Simulation summary

r2SCAN+rVV10 gives Cu2SiSe3 (Cc) an atomic volume of 20 Å^3/atom.
r²SCAN predicts that CsKAl2Si2 (P4mm) has an atomic volume of 28 Å^3/atom.
r²SCAN gives La2Si3 (Cmcm) an atomic volume of 23 Å^3/atom.
r²SCAN predicts that Pd3CdB (Pm-3m) has an atomic volume of 15 Å^3/atom.
r²SCAN gives K3CuO2 (P4_12_12) an atomic volume of 20 Å^3/atom.
r2SCAN+U predicts that Ca3Fe2Si3O12 garnet has an atomic volume of 11 Å^3/atom. In the lab, it shows a volume of 10.95 Å³/atom (200 K, diffraction).
r2SCAN+rVV10 gives ordered Hg0.4Cd0.5Zn0.1Te0.2S0.8 (C2) an atomic volume of 26 Å^3/atom.
r2SCAN+U gives Ni9O14 (P-1) an atomic volume of 10 Å^3/atom.
r²SCAN predicts that Bi2O3 (P-1) (no spin) has an atomic volume of 18 Å^3/atom. In the lab, Bi2O3 (P-421c) shows a volume of 16.91 Å³/atom (diffraction).
r2SCAN+rVV10 predicts that AcI3 (Cmcm) has an atomic volume of 41 Å^3/atom.
r2SCANh predicts that ordered Mg2.875Hg0.125N2 (P1) has an atomic volume of 12 Å^3/atom.
r²SCAN gives RbInHfO4 (P2_1/m) an atomic volume of 17 Å^3/atom.
r²SCAN gives CaAgTlIn (Pmma) an atomic volume of 25 Å^3/atom.
r²SCAN gives SrMo2O7 (P-1) an atomic volume of 14 Å^3/atom.
r2SCAN+rVV10 gives Ba5As3O (I4/mcm) an atomic volume of 32 Å^3/atom.
r2SCAN+rVV10 predicts that BaIr4Al4 (I4/mmm) has an atomic volume of 17 Å^3/atom.